With HSE, we obtain for AlGa2P3 (No. 119) (+1% biaxial strain parallel to (001)) a calculated band gap of 2.18 eV.

With HSE06+D3(BJ), we obtain for ordered GaSn0.75Ge0.25Se (No. 8) a calculated band gap of 0.00 eV.

With HSE, we obtain for ordered Rb0.5Na0.5LiSe (No. 99) a calculated band gap of 2.86 eV.

With HSE, we obtain for Ag6Al (No. 12) a calculated band gap of 0.00 eV.

With GGA-PBEsol, we obtain for S2Si (No. 33) (+1.5% biaxial strain parallel to (001)) a calculated band gap of 2.94 eV.

Calculations on AsB2N (No. 115) (+1% biaxial strain parallel to (001)) with HSE yield a calculated band gap of 0.68 eV.

With HSEsol, we obtain for Sn2GeSTe2 (P3m1) (at 4 GPa) a calculated band gap of 0.26 eV.

With HSEsol, we obtain for GeNiO3 (No. 148) a calculated band gap of 4.82 eV.

With r²SCAN, we obtain for ZrAuZn4 (P6/mmm) (+1.6% biaxial strain in the (11-20) plane) a calculated band gap of 0.00 eV.

Calculations on Ag4Mg3Sc (No. 123) with WC yield a calculated band gap of 0.00 eV.

With HSE, we obtain for Ag2AlCu (No. 44) (at the lattice parameters of Ag2CuIn) a calculated band gap of 0.00 eV.

Calculations on Cu5InTe (No. 123) with r²SCAN+rVV10 yield a calculated band gap of 0.00 eV.

With GGA-PBEsol, we obtain for Cs3HO4S (No. 215) a calculated band gap of 2.59 eV.

Calculations on LaGaZn (C2/m) with r²SCAN yield a calculated band gap of 0.00 eV.

With DD-RSH-CAM, we obtain for HfMg2O4 (No. 12) a calculated band gap of 7.47 eV.

Calculations on CNNbTa (No. 31) with PBEsol+DMFT yield a calculated band gap of 0.00 eV.

With BLYP, we obtain for CaPt2Y (No. 38) a calculated band gap of 0.00 eV.

With B1WC, we obtain for ordered BaTe0.25S0.75 (No. 221) a calculated band gap of 2.83 eV.

With HSEsol, we obtain for wurtzite BP a calculated band gap of 1.58 eV. When BP (F-43m) is measured, the band gap is 2.0 eV (300 K).

Calculations on AlCu (No. 191) (under uniaxial strain of +2.4% in the [1-100] direction, other dimensions fixed) with r²SCAN+D4 yield a calculated band gap of 0.00 eV. As measured, unstrained AlCu (body-centered orthorhombic) has a band gap of 0 eV (metallic, no gap).

Calculations on cubic S2Ti (No. 227) (biaxially strained by -2.25% in the (110) plane, cell otherwise fixed) with r²SCAN yield a calculated band gap of 0.00 eV. Measurements on unstrained S2Ti (1T, P-3m1) find a band gap of 0.17 eV.

Calculations on Al3CuP2Se2 (No. 115) (biaxially strained by +2% in the (001) plane, cell otherwise fixed) with M06-SX yield a calculated band gap of 2.15 eV.

Calculations on ordered Zn0.5Hg0.5Se0.5Te0.5 (No. 156) (+3% biaxial strain parallel to (001)) with HSE yield a calculated band gap of 0.26 eV.

Calculations on AuPd2SbSn (No. 156) with r²SCAN-L yield a calculated band gap of 0.00 eV.

With HSE12s, we obtain for CdPbSe2 (No. 26) a calculated band gap of 1.97 eV.

With DD-RSH-CAM, we obtain for BiF6Y (No. 225) a calculated band gap of 10.13 eV.

With HSE, we obtain for Ge4W3 (No. 139) a calculated band gap of 0.00 eV.

With HSE, we obtain for EuOH (R-3m) (-4.5% biaxial strain in the (0001) plane, other dimensions held) a calculated band gap of 2.80 eV.

Calculations on AsBa2LuO6 (No. 225) with r²SCAN0 yield a calculated band gap of 6.16 eV.

Calculations on BaInSb (No. 36) with rev-vdW-DF2 yield a calculated band gap of 0.38 eV.

With HSE, we obtain for ordered PdSi0.5Ge0.5S3 (No. 8) a calculated band gap of 2.32 eV.

With HSE, we obtain for ordered In0.75Al0.25P0.75As0.25 (No. 160) (at the lattice parameters of In3AlP3Sb) a calculated band gap of 1.30 eV.